DFT results

r²SCAN+rVV10 predicts that Nb1 Pt4 V3 (I4/mmm, #139) has an energy of formation of -0.62 eV per atom.
r2SCAN predicts that Bi1 F6 Fr1 (R-3, #148) has a mean electron mass of 1.10 electron masses.
Measurements on GaP (P63mc) find a band gap of 2.19 eV (nanostructure, film, 10 K, photoluminescence excitation). HSE06 predicts that hexagonal gallium phosphide (+3% biaxial strain parallel to (11-20), zero out-of-plane strain) has a calculated band gap of 1.98 eV.
r2SCAN predicts that Cu2 Mn1 Pt1 (I4/mmm, #139) (+4.5% axial strain in the [110] direction) has a net moment of 1.09 μB per atom.
HSE06 gives Ge3 Sn1 (R-3m, #166) (+1% axial strain in the [11-20] direction) a density of states within about 0.2 eV of the Fermi level of 0.027 states/eV per atom, an energy relative to the unstrained cell of 0.828 meV/atom and a uniaxial stress, positive in tension of 1.026 GPa.
N12-SX predicts that Cd4 Mg1 S6 Zn1 (P3m1, #156) has a calculated smallest direct gap of 2.640 eV.
HSEsol gives S2 V3 (I4/mmm, #139) a density of states within about 0.2 eV of the Fermi level of 0.620 states/eV per atom.
PBEsol gives Hf2 O8 Ti1 Zr1 (Cmm2, #35) a lowest optical phonon at the zone centre (negative if imaginary) of 73.22 cm⁻¹, a mean electronic relative permittivity of 5.561 and a long-wavelength refractive index (mean over directions) of 2.358.
SevenNet-l3i5+D3(BJ) (machine-learned potential) predicts that C1 F2 Lu1 Sc1 (C2/m, #12) has an energy of formation of -2.50 eV per atom.
PBEsol gives NaSnH (P21/m) an energy of formation of -0.14 eV per atom.
When Rb2SnCl6 (Fm-3m) is measured, the optical gap is 4.42 eV (powder, diffuse reflectance). PBEsol gives rubidium hexachlorostannate (P-3m1, #164) a calculated smallest direct gap of 2.462 eV.
HSE06 gives Al1 W2 (I4/mmm, #139) a volume of 15.5 Å³ per atom.